Simulation summary

Compound & Symmetry & System & Theory & Remark & Result & experiment \\
\hline
Sn2MgS3 & P4/nmm & - & HSE06@PBE & - & computed E$_g$ 0.86 eV & - \\
thallium iodide & Cmcm & - & GW (G0W0@PBEsol) & - & computed E$_g$ 2.98 eV & band gap = 2.8 eV \\
cubic strontium titanate & Pm$\bar{3}$m & - & GW (G0W0@PBE) & - & computed E$_g$ 3.27 eV & band gap = 3.1 eV (powder, diffuse reflectance) \\
ordered Hf$_{0.5}$Zr$_{0.25}$Ti$_{0.25}$S$_2$ & P$\bar{4}$2m & at 7.5 GPa & mBJ & - & computed smallest direct gap 1.210 eV & - \\
ordered In$_{0.625}$Al$_{0.375}$P & R3m & R3m order with 38% unlike pairs & GFN1-xTB (tight binding) & - & average volume per atom 24.4 A^3/atom & - \\
Ba$_3$O$_9$Ti$_2$Zr & Amm2 & -1% biaxial strain in the (001) plane & rigid-ion Morse (force field) & doubtful & average volume per atom 13.3 A^3/atom & - \\
ordered MoS$_{0.5}$Se$_{1.5}$ & - & nanosheet & DFT (PBEsol) & doubtful & EA 4.07 eV & - \\
ordered Ta$_{0.5}$Nb$_{0.5}$N & Pmma & - & RPBE & - & density of states within about 0.2 eV of the Fermi energy 0.192 states/eV per atom & - \\
HfNb$_2$O$_9$Sr$_3$ & P4/mmm & - & DFT (r2SCAN) & - & density of states within about 0.4 eV of the Fermi energy 0.169 states/eV per atom & - \\
AuFeOS & R3m & -1.2% biaxial strain in the (0001) plane & rev-vdW-DF2 & - & net magnetic moment μ 0.50 Bohr magnetons per atom & - \\
Cd$_3$GeIn$_2$O$_8$ & Cm & - & DFT (PBE) & - & reciprocal of the direction-averaged inverse hole effective mass 3.709 m_e & - \\
N$_3$Nb$_2$Si & P$\bar{3}$m1 & -3.6% biaxial strain in the (0001) plane & DFT (PBE) & - & relative change in the (0001) interplanar spacing 1.703 % & - \\
W2Re2SSe7 & Pm & - & rVV10 & - & heat of formation -0.30 eV/atom & - \\
ordered Hf$_{0.4}$Zr$_{0.6}$N & C2/m & +1.2% biaxial strain in the (010) plane & DFT (PBEsol) & - & computed E$_g$ 0.00 eV & - \\
ordered GaSe$_{0.625}$S$_{0.375}$ & Cm & -1.2% biaxial strain in the (100) plane & r2SCAN+D3(BJ) & - & average volume per atom 23.0 A^3/atom & - \\
Fe$_{12}$Gd$_2$Si$_7$ & P$\bar{6}$ & - & PBE+U & - & heat of formation -0.40 eV/atom & - \\